Q: What does GGA-PBEsol give for Ni2B (C2/m)?
A: The bulk modulus K is 261 GPa.
Experiment gives Ni2B (I4/mcm) a bulk modulus of 236.8 GPa (powder, high-pressure X-ray diffraction).

Task: estimate the PET-MAD-S 1.6 (machine-learned potential) result for AlInLi2S4 (I-42m).
Answer: formation energy -1.3 eV/atom